DFT results

SG4 run on W8Hg (I4/mmm) finished: DOS near E_F (about ±0.2 eV) = 0.739 states/eV per atom
r2SCAN meta-GGA run on CaRh3SiGe (#187) finished: formation energy per atom = -0.86 eV atom⁻¹
r2SCAN meta-GGA run on Fe2P-type Pd2Si finished: atomic volume = 14.1 A^3/atom; vs observed: volume = 13.94 Å³/atom (diffraction)
optPBE-vdW run on MgZn5S4Se2 (#156) finished: c13 = 35.39 GPa, c33 = 119.3 GPa, c44 = 22.11 GPa, VRH Poisson's ratio = 0.308, polycrystalline longitudinal elastic wave velocity v_l = 4.926 km/s, polycrystalline transverse sound velocity = 2.595 km/s